Compound; Symmetry; Case; Method; Remark; Volume [Å³ per atom]; expt.
La4CuO7; C2/m; external pressure of 20 GPa; r2SCAN; -; 13.4; -
pre-perovskite lead titanate; -; external pressure of 10 GPa; PBEsol; -; 12.8; PbTiO3 (I4/m) at ambient pressure: volume 14.65 Å³/atom (293 K, diffraction)
HfTi2Pt4Sb4; Ama2; -; HSE06; -; 21.5; -
CH8N4O4Te; P-1; +1% isotropic strain within the (100) plane; SevenNet-0+D3(BJ) (machine-learned potential); -; 9.6; -
Ir2PtCu; P4/mmm; -; SevenNet-l3i5 (machine-learned potential); -; 14.1; -
BaAg2TlSe4; I-42m; -; LDA; -; 25.8; -
TaAg2Al5; I4/mmm; -; MS-PBEl; -; 16.3; -
Ga2AlAs3; F222; -; PET-OMat-S (machine-learned potential); -; 19.2; -
Hf2Ir2Co2InGa; P-4m2; +1% isotropic strain within the (001) plane; r2SCAN; -; 15.7; -
SbGaO2Se; P4mm; +1.5% isotropic strain within the (001) plane; PBEsol+D3(BJ); -; 16.4; -
In4Al3P4As3; R3m; at 0.5 GPa; MACE-MPA-0 (machine-learned potential); -; 24.9; -
HfSn4S8Se2; C2/m; -3% isotropic strain within the (001) plane; rev-vdW-DF2; -; 23.0; -
NiAgCu2In2; P3m1; -; PET-OMat-S (machine-learned potential); -; 15.8; -
FePtCuNi2; Pm; 43% unlike-species pairs, Pm ordering; MACE-MPA-0 (machine-learned potential); -; 12.6; -
Ba2MnPtN; P4/mmm; at 4 GPa; r2SCAN+rVV10; -; 22.6; -
MgRuCo2C; P4/mmm; +1.5% isotropic strain within the (001) plane; LDA; doubtful; 11.2; -
triiron boride; Pnma; -; r2SCAN; doubtful; 9.9; -
1T-zirconium diselenide; P-3m1; external pressure of 0.5 GPa; r2SCAN+rVV10; -; 25.3; -
AuPbBi; P3m1; -1% isotropic strain within the (0001) plane; PET-OMat-S (machine-learned potential); -; 30.3; -
Y2Hf2Ir3; R-3m; -; r2SCAN; -; 20.9; -
CdHg4SeTe4; Imm2; -; r2SCAN; -; 34.1; -
Pd2Si3; P63/mmc; -; PET-OMAD-S (machine-learned potential); -; 15.6; -
Li6UO6; R-3m; +1% biaxial strain in the (0001) plane; r2SCAN+D4; -; 11.5; unstrained Li6UO6 (R-3m): volume 11.35 Å³/atom (diffraction)
Nb2Co2GeSi; Pmc21; at 16 GPa; PBEsol; -; 12.6; -
spinel cadmium indate; Fd-3m; -; PBEsol; -; 13.8; volume 13.75 Å³/atom (diffraction)
Hf3Sc3Rh4In6; Amm2; -; GAM; -; 20.3; -
Pd3TeS3Se2; P3m1; -; r2SCAN+D3(BJ); -; 19.0; -
Nb3Al2Mo3; Immm; -; MACE-MPA-0 (machine-learned potential); -; 16.5; -
cotunnite-type stannous chloride; -; starting from the orthorhombic Pnma phase; r2SCAN+rVV10; -; 26.1; volume 26.49 Å³/atom (diffraction)
Cs6OSe2; P-3m1; -; PBEsol; -; 37.0; -
Ti3Mo2C2N3; R3m; external pressure of 5 GPa; CHGNet 0.3.0 (machine-learned potential); -; 9.9; -
W4Mo3; R-3m; +1.2% isotropic strain within the (0001) plane; PET-MAD-S 1.6 (machine-learned potential); -; 16.1; -